Computed values

crystal	space group	case	functional	average volume per atom [Å³/atom]	experiment
intermetallic Y2Ni2In	Immm	-	r²SCAN	20	-
rubidium aluminum bismuth hydride RbAlBiH	R3m	-	HSE	29	-
intermetallic Cr2Mn3Al	P4/mmm	-0.75% (100) biaxial strain	GGA-PBEsol	11	-
iron copper fluoride FeCu3F7	Cmmm	-	PET-OMat-S (machine-learned potential)	13	-
intermetallic Ir3Pt2Al5	P4/mmm	-	LDA	14	-
ordered GaSe0.75S0.25	P1	Cm atomic arrangement with 39% mixed pairs	PET-OMat-S+D3(BJ) (machine-learned potential)	24	-
Ta7Co6	R-3m	+0.5% biaxial strain in the (0001) plane	EAM (force field)	15	-
InGa3BAs5	R3m	at a pressure of 6 GPa	r²SCAN	21	-
intermetallic URe2	Cmcm	+2% (001) biaxial strain	GGA-PBEsol	18	unstrained URe2 (Cmcm): volume 18.12 Å³/atom (diffraction)
niobium molybdenum carbide NbMo3C4	Fmm2	-	PET-OMat-S (machine-learned potential)	11	-
HfTiGe2O8	I-4	+1.6% biaxial strain in the (001) plane	vdW-DF2	11	-
ordered Cd0.75Zn0.25S	R-3m	at a pressure of 12 GPa	SCAN	17	-
lanthanum platinum lead silicide LaPtPb2Si	I4mm	-	HISS	24	-
iridium tin telluride IrSnTe4	P2/m	-	HSE06+D3(BJ)	25	-
rubidium uranium oxide Rb2UO4	Cmmm	-	MS-PBEl	25	-
intermetallic TiCr2	Fd-3m	at a pressure of 4 GPa	PET-OMAD-S (machine-learned potential)	13	TiCr2 (P63/mmc) at ambient pressure: volume 14.05 Å³/atom (diffraction)
zirconium cobalt silicide ZrCoSi	Pnma	+1.5% (100) biaxial strain	HISS	15	-
Cu3InSn3Bi	Pmm2	-	r²SCAN	23	-
palladium manganese antimonide Pd5Mn2Sb	I4/mmm	-	r²SCAN	15	-
C3H20Cl2N2O5Pt	P-1	at a pressure of 1.5 GPa	r2SCAN+rVV10	8	C3H20Cl2N2O5Pt (P-1) at ambient pressure: volume 9.32 Å³/atom (150 K, diffraction)
intermetallic Sc4PdCu2Ga	R-3m	+1% (11-20) biaxial strain	r²SCAN	18	-
intermetallic IrCo5	P-62m	-	HSE12	13	-
tin germanide Sn2Ge	Fm-3m	-	rMS-RPBEl	27	-
WIr3	Pm-3m	-	r²SCAN	14	WIr3 (P63/mmc): volume 14.35 Å³/atom (diffraction)
intermetallic Ba2CdGa7	P-4m2	-	PET-OMat-S (machine-learned potential)	24	-
W5Mo4	I4/mmm	+4.5% uniaxial strain along [110]	PET-OMAD-S (machine-learned potential)	16	-
VGeO4	Pmmm	-	PET-OMat-S (machine-learned potential)	10	-
lithium tin sulfide Li4SnS4	I-42m	-	HSE	22	-
L12 Pt3Ag	Pm-3m	-	vdW-DF3-opt2	16	volume 14.83 Å³/atom (diffraction)
C12H16CdN2S8	C2/m	-	PET-OMAD-S+D3(BJ) (machine-learned potential)	13	-
Y3Sc3RhPbSi	P-6	-2.4% (0001) biaxial strain	vdW-DF3-opt2	23	-
intermetallic LaY2Zn6Al6	Fmmm	-	GGA-PBEsol	18	-